Computed values

[GGA-PBEsol] monoclinic ordered Zn₀.₅Cd₀.₅S₀.₅Se₀.₅ (Cm, monoclinic), under 1.5 GPa pressure (remark: doubtful): one-third of the trace of the high-frequency dielectric tensor = 6.779, static refractive index n(0) averaged over directions = 2.604
[r²SCAN] rock salt InN (Fm3̄m, cubic), uniaxial [110] strain of -3%: average volume per atom = 12.4 A^3/atom [measured: unstrained InN (P63mc): volume 15.39 Å³/atom (diffraction)]
[GGA-PBEsol] trigonal W₃Ta₂Nb (P3̄m1, trigonal): ρλ perpendicular to the c-axis = 6.742 10⁻¹⁶ Ω m², c-axis resistivity–mean free path product = 7.344 10⁻¹⁶ Ω m², Poisson's ratio (Voigt–Reuss–Hill average) = 0.363, longitudinal wave speed cL in a polycrystal = 4.633 km/s, vt (polycrystal) = 2.150 km/s, θD from elastic constants = 283.3 K
[DFT-LDA] orthorhombic TiZr₂GeO₈ (Imm2, orthorhombic): calculated direct gap Eg,dir = 2.041 eV